First-principles data

formula & symmetry & system & experimental value & functional & result \\
\hline
GaAl3N3P & Amm2 & at 10 GPa & - & r²SCAN & lattice constant a 3.237 Å; lattice constant b 6.586 Å; lattice constant c 9.029 Å; density 3.859 g/cm³; mean distance to the nearest neighbour 1.947 Å; shortest distance from N to its first shell of neighbours 1.901 Å \\
CaSnN2 & I-42d & - & - & HSE06 & lattice constant a 5.606 Å; lattice constant c 8.074 Å; density 4.890 g/cm³; mean distance to the nearest neighbour 2.149 Å \\
SrCa5O6 & C2/m & - & - & HSE06 & lattice constant a 5.956 Å; lattice constant b 10.32 Å; lattice constant c 5.951 Å; density 3.700 g/cm³; mean distance to the nearest neighbour 2.380 Å; β of the conventional cell 109.5 ° \\
NaSrSeCl & R3m & - & - & r²SCAN & lattice constant a 4.379 Å; lattice constant c 20.27 Å; density 3.329 g/cm³; mean distance to the nearest neighbour 2.980 Å \\
ZrNbWPd & Immm & - & - & r²SCAN & lattice constant a 3.411 Å; lattice constant b 4.520 Å; lattice constant c 18.00 Å; density 11.35 g/cm³; mean distance to the nearest neighbour 2.800 Å; shortest distance from Pd to its first shell of neighbours 2.786 Å \\
CaAg4P2 & Cmmm & +0.8% biaxial strain in the (001) plane & - & r²SCAN & lattice constant a 4.170 Å; lattice constant b 15.21 Å; lattice constant c 4.087 Å; density 6.837 g/cm³; mean distance to the nearest neighbour 2.590 Å; shortest distance from Ag to its first shell of neighbours 2.637 Å \\
YNi & P2_1/m & - & - & r²SCAN & lattice constant a 3.823 Å; lattice constant b 4.051 Å; lattice constant c 5.535 Å; density 6.094 g/cm³; mean distance to the nearest neighbour 2.678 Å; mean distance from Y to its 7 nearest neighbours 2.905 Å \\
TaMoSe2Te2 & P3m1 & +1.6% biaxial strain in the (0001) plane & - & r²SCAN+rVV10 & lattice constant a 3.552 Å; lattice constant c 13.51 Å; density 7.764 g/cm³; mean distance to the nearest neighbour 2.643 Å; shortest distance from Mo to its first shell of neighbours 2.576 Å; longest distance from Mo to its first shell of neighbours 2.733 Å \\
BaIrGe & P4/nmm & +1.5% biaxial strain in the (001) plane & - & PBEsol & lattice constant a 4.243 Å; lattice constant c 8.783 Å; density 8.445 g/cm³; mean distance to the nearest neighbour 2.758 Å; shortest distance from Ge to its first shell of neighbours 2.490 Å; longest distance from Ge to its first shell of neighbours 2.490 Å \\
CaMg2S3 & Immm & - & - & r²SCAN & lattice constant a 3.774 Å; lattice constant b 5.444 Å; lattice constant c 11.37 Å; density 2.629 g/cm³; mean distance to the nearest neighbour 2.611 Å \\
Fe2AuC & C2/m & - & - & r²SCAN & lattice constant a 4.967 Å; lattice constant b 2.867 Å; lattice constant c 6.656 Å; density 11.60 g/cm³; mean distance to the nearest neighbour 2.143 Å; mean distance from Fe to its 3 nearest neighbours 1.932 Å \\
BaIrF6 & R-3m & - & - & r²SCAN & lattice constant a 7.494 Å; lattice constant c 7.251 Å; density 6.265 g/cm³; mean distance to the nearest neighbour 2.049 Å; shortest distance from Ba to its first shell of neighbours 2.793 Å; longest distance from Ba to its first shell of neighbours 2.876 Å \\
Rb2AsOF5 & I4mm & - & - & r²SCAN & lattice constant a 5.905 Å; lattice constant c 8.991 Å; density 3.781 g/cm³; mean distance to the nearest neighbour 2.037 Å; shortest distance from Rb to its first shell of neighbours 2.991 Å; longest distance from Rb to its first shell of neighbours 3.154 Å \\
BaNi2P4 & I4/mmm & - & - & r²SCAN & lattice constant a 6.534 Å; lattice constant c 5.753 Å; density 5.119 g/cm³; mean distance to the nearest neighbour 2.363 Å \\
Rb2H2Te & C2/c & - & - & r²SCAN & lattice constant a 10.60 Å; lattice constant b 6.006 Å; lattice constant c 10.47 Å; density 3.201 g/cm³; mean distance to the nearest neighbour 2.425 Å; β of the conventional cell 110.7 ° \\
PbCd3Se2Te2 & Amm2 & - & - & r²SCAN & lattice constant a 4.480 Å; lattice constant b 10.12 Å; lattice constant c 11.52 Å; density 6.085 g/cm³; mean distance to the nearest neighbour 2.740 Å \\
Na2AgAsS4 & I-4 & - & - & r²SCAN & lattice constant a 7.090 Å; lattice constant c 7.376 Å; density 3.197 g/cm³; mean distance to the nearest neighbour 2.411 Å \\
LaZnAs & Cmcm & - & - & r²SCAN & lattice constant a 4.222 Å; lattice constant b 7.302 Å; lattice constant c 8.774 Å; density 6.857 g/cm³; mean distance to the nearest neighbour 2.715 Å; mean distance from As to its 3 nearest neighbours 2.436 Å \\
hexagonal Mg3BN3 & - & -0.75% biaxial strain in the (0001) plane & Mg3BN3 (hexagonal, Mg3BN3(I), low-pressure phase, P63/mmc): density 2.4 g/cm³ (calculated from lattice parameters); unstrained Mg3BN3 (P63/mmc): a = 3.545, c = 16.035 Å (diffraction) & HSE06 & lattice constant a 3.507 Å; lattice constant c 16.07 Å; density 2.439 g/cm³; mean distance to the nearest neighbour 1.734 Å; shortest distance from N to its first shell of neighbours 1.336 Å; longest distance from N to its first shell of neighbours 2.042 Å \\
VNiGa2 & P4/mmm & - & - & r²SCAN & lattice constant a 2.719 Å; lattice constant c 6.939 Å; density 8.064 g/cm³; mean distance to the nearest neighbour 2.540 Å \\
InGaBP3 & P3m1 & - & - & HSE06 & lattice constant a 3.742 Å; lattice constant c 9.387 Å; density 4.205 g/cm³; mean distance to the nearest neighbour 2.202 Å; shortest distance from In to its first shell of neighbours 2.436 Å; longest distance from In to its first shell of neighbours 2.510 Å \\
MgIr2Ga & P4/mmm & - & - & r²SCAN & lattice constant a 4.286 Å; lattice constant c 3.059 Å; density 14.14 g/cm³; mean distance to the nearest neighbour 2.633 Å; shortest distance from Mg to its first shell of neighbours 2.633 Å; longest distance from Mg to its first shell of neighbours 2.633 Å \\
ordered In0.75Ga0.25P0.75As0.25 & Pm & -0.75% biaxial strain in the (001) plane & - & HSE06 & lattice constant a 5.801 Å; lattice constant b 4.092 Å; lattice constant c 8.317 Å; density 4.896 g/cm³; mean distance to the nearest neighbour 2.470 Å; shortest distance from In to its first shell of neighbours 2.532 Å \\
TaMnIrAl & F-43m & - & - & HSE06 & lattice constant a 6.072 Å; density 13.51 g/cm³; mean distance to the nearest neighbour 2.629 Å; shortest distance from Ir to its first shell of neighbours 2.629 Å; longest distance from Ir to its first shell of neighbours 2.629 Å \\